DFT results

r2SCAN+rVV10 run on hexagonal Mo2VWS8 in P-6m2 finished: magnetization M = 0.1 μB/atom
PBEsol run on GaAlAs2 in R3m, -0.8% biaxial strain in the (0001) plane (remark: without LO-TO splitting) finished: top zone-centre optical mode = 373 1/cm
PBE0 run on orthorhombic ordered Ba0.5Sr0.5TiO3 in Amm2 (remark: doubtful: it includes the strain energy of another functional's geometry) finished: ΔE relative to the Imm2 configuration = -5.681 meV atom⁻¹
r²SCAN run on rhombohedral YAlN2 in R-3m finished: hole effective mass mh* harmonically averaged over directions = 0.465 m0
BLYP run on orthorhombic Ta3Mo5 in Pmmm (remark: doubtful: it includes the strain energy of another functional's geometry) finished: E_form = -0.1 eV atom⁻¹
PBE run on monoclinic Sc5AlN6 in C2/m, +2% biaxial strain in the (001) plane finished: maximum first-shell N–neighbour separation r_max = 2.357 angstrom, out-of-plane strain normal to (001) = -0.817 %
PET-OMAD-S+D3(BJ) (machine-learned potential) run on ZrS2, two-dimensional crystal, +1.5% uniaxial strain along a shortest lattice vector, other dimensions held (remark: without LO-TO splitting) finished: top zone-centre optical mode = 339 1/cm
PET-OMAD-S (machine-learned potential) run on cinnabar-phase HgSe in P3121 finished: average volume per atom = 23 Å³/atom [measured: HgSe (F-43m): volume 27.98 Å³/atom (diffraction)]
PBE+SOC run on tetragonal K2SrSnCl6 in P4/mmm finished: calculated direct gap Eg,dir = 1.486 eV
PBE run on monoclinic ordered Mg5Al1.5In0.5 in Cm finished: D(E) averaged from about 0.4 eV below to about 0.4 eV above EF = 0.380 states/eV per atom
PET-OMat-S (machine-learned potential) run on tetragonal ordered Ta0.5Nb0.5Ga3 in P4/mmm finished: E_form = -0.2 eV atom⁻¹
GLLB-SC run on rhombohedral ScGaO3 in R3c, at 7.5 GPa finished: calculated direct gap Eg,dir = 6.578 eV
PET-OMat-S (machine-learned potential) run on Ba2Zr2Se3Te3 in Amm2 finished: E_form = -1.4 eV atom⁻¹
LDA run on tetragonal SnSi2C3 in I-4m2, -2.4% biaxial strain in the (001) plane finished: average volume per atom = 11 Å³/atom
LDA run on monoclinic ordered Mg0.375Zn0.625O in Pm, +2% uniaxial strain along [001] finished: unit cell dimension a = 7.496 angstrom, b lattice parameter = 3.203 angstrom, c = 7.706 angstrom, crystallographic density Dx = 4.756 g/cm³, average nearest-neighbor distance ⟨dNN⟩ = 1.951 angstrom, shortest bond length from O to its first coordination sphere = 1.941 angstrom
RPBE run on monoclinic ordered Cd0.25Zn0.75O in Cm, at 12 GPa finished: calculated band gap = 0.5 eV [measured: Cd0.25Zn0.75O (alloy, P63mc): band gap 2.46 eV (film, near-band-edge luminescence)]
PET-OMat-S (machine-learned potential) run on trigonal NbSiC2 in P3m1 finished: E_form = 0.1 eV atom⁻¹
PBEsol run on CuGaSiO4 in C2/m (remark: doubtful: the gap is so narrow that the bands may be inverted) finished: hole effective mass mh* harmonically averaged over directions = 3.637 m0
r²SCAN run on orthorhombic MgCl2 in Pnnm (remark: without LO-TO splitting) finished: top zone-centre optical mode = 320 1/cm
PBEsol run on Co3PdB2 in Fmm2 finished: E_form = -0.1 eV atom⁻¹
PBEsol run on CuPt-ordered InP0.5As0.5 in R3m, +1% uniaxial strain along [0001] (remark: without LO-TO splitting) finished: top zone-centre optical mode = 297 1/cm
PBE+D3(BJ) run on monoclinic NiIrCl6 in C2 finished: E_form = -0.6 eV atom⁻¹
PBE run on orthorhombic SrMgHfTiO6 in Pmmm finished: lowest zone-center optical phonon frequency (negative if imaginary) = -246.6 1/cm
HSE06@PBE run on monoclinic GaAl2B2N5 in Cm finished: calculated band gap = 4.3 eV
PBE run on tetragonal ZrSiS in P4/nmm finished: lowest zone-center optical phonon frequency (negative if imaginary) = 129.9 1/cm
PBEsol run on Cs2AgInCl6 double perovskite in Fm-3m, +1.5% biaxial strain in the (001) plane finished: average volume per atom = 28 Å³/atom [measured: unstrained Cs2AgInCl6 (Fm-3m): volume 28.68 Å³/atom (213 K, diffraction)]
optB88-vdW run on orthorhombic ordered Cd0.8Zn0.2Te in Imm2, -3% biaxial strain in the (001) plane finished: hole effective mass mh* harmonically averaged over directions = 0.131 m0
PBEsol run on tetragonal Mn6FeNi7 in P4/mmm finished: calculated band gap = 0.0 eV
HSE06@PBE run on In2Ga2Se3Te, sheet, +3% biaxial strain in its plane (remark: doubtful) finished: ionization energy = 5.9 eV
PBE run on orthorhombic ordered Mg0.25Zn0.75Te in Pmm2 finished: E_form = -0.6 eV atom⁻¹
PBEsol run on monoclinic ordered Ge0.125Si0.875 in Pm, -2.4% uniaxial strain along [001] finished: lowest zone-center optical phonon frequency (negative if imaginary) = 76.38 1/cm
PBE run on tetragonal ordered CsSnCl1.5Br1.5 in P-4m2 finished: calculated band gap = 0.8 eV [measured: CsSnCl1.5Br1.5 (alloy, Pm-3m): band gap 2.26 eV (diffuse reflectance)]